Simulation summary

Task: estimate the r2SCAN+D3(BJ) result for Nb5BaO8 (P4/m).
Answer: calculated VBM–CBM gap 0.00 eV

Task: estimate the r2SCAN+D3(BJ)-ATM result for Al2Ga2Sc3N7 (R3m).
Answer: calculated VBM–CBM gap 1.09 eV

As measured, NiTe2 (P-3m1) has a band gap of 0 eV (a metal, no gap).
Q: What does r2SCAN+rVV10 give for NiTe2 (R-3m)?
A: The calculated VBM–CBM gap is 0.00 eV.

Task: estimate the DFT (r2SCAN) result for CsVAs2Se7 (C2) (on the lattice of CsVAs2S7) (remark: doubtful: so small a gap may close between the k-points).
Answer: calculated VBM–CBM gap 0.04 eV

Q: What does PBEsol0 give for ZnHg2Cd3Te6 (Cm)?
A: The calculated VBM–CBM gap is 1.37 eV.

Task: estimate the rev-vdW-DF2 result for SO3 (P-421c).
Answer: calculated VBM–CBM gap 5.13 eV

Q: What does DFT-PBEsol give for RhPtW6 (P4/mmm) (+1% uniaxial strain along [001])?
A: The calculated VBM–CBM gap is 0.00 eV.

Task: estimate the r2SCAN50 result for InAl5As3P3 (P3m1) (at 3 GPa).
Answer: calculated VBM–CBM gap 3.28 eV

Q: What does hybrid DFT (HSE06) give for CuCaAsF (P4/nmm) (+1% uniaxial strain along [100])?
A: The calculated VBM–CBM gap is 0.00 eV.

Task: estimate the MS0 result for LiCd2GaSe3S (Cc).
Answer: calculated VBM–CBM gap 0.89 eV

Task: estimate the PBEsol+DMFT result for NbK2Cl2Br4 (C2/m).
Answer: calculated VBM–CBM gap 0.00 eV

Task: estimate the DFT-PBEsol result for Rb2TeO2F4 (I4/m) (-2.25% uniaxial strain along [100], other dimensions held).
Answer: calculated VBM–CBM gap 3.20 eV

Task: estimate the DFT-PBEsol result for AlSc3Zn2O8 (R-3m).
Answer: calculated VBM–CBM gap 3.20 eV

Q: What does hybrid DFT (HSE06) give for Ca3BaS4 (Cmmm) (Imma order)?
A: The calculated VBM–CBM gap is 3.21 eV.

Q: What does evGW@r2SCAN give for Pt2SnZrSe8 (P1) (+2% biaxial strain in the (001) plane)?
A: The calculated VBM–CBM gap is 1.33 eV.

When CuAl0.5Ga0.5O2 (alloy, R-3m) is measured, the band gap is 2.84 eV (optical absorption).
Task: estimate the GW (G₀W₀@PBE) result for AlGaCu2O4 (P-3m1).
Answer: calculated VBM–CBM gap 2.54 eV

Task: estimate the hybrid DFT (HSE06) result for MnFe3Ni12 (P4/mmm) (on the lattice of MnPd3Ni12).
Answer: calculated VBM–CBM gap 0.00 eV

Task: estimate the DFT (r2SCAN) result for La2YO4Cl (P4/mmm).
Answer: calculated VBM–CBM gap 3.07 eV

Q: What does rev-vdW-DF2 give for Cu2AuS2 (I4/mmm)?
A: The calculated VBM–CBM gap is 0.00 eV.

Q: What does DFT (LDA) give for InV2N (P63/mmc)?
A: The calculated VBM–CBM gap is 0.00 eV.

Task: estimate the DFT (LDA) result for Sb4GaAs5 (I-4) (on the lattice of In4GaAs5).
Answer: calculated VBM–CBM gap 0.00 eV

Q: What does hybrid DFT (HSE06) give for HfCu2Cs2Se4 (C2)?
A: The calculated VBM–CBM gap is 0.99 eV.

Q: What does DFT (r2SCAN) give for AuPtRh2Mg4 (R-3m) (+1% biaxial strain in the (0001) plane)?
A: The calculated VBM–CBM gap is 0.00 eV.

Task: estimate the GFN1-xTB (tight binding) result for Si3Ge7 (I-4m2) (+2.4% uniaxial strain along [100], other dimensions held) (remark: doubtful: the gap is so narrow that the bands may be crossed or inverted).
Answer: calculated VBM–CBM gap 0.06 eV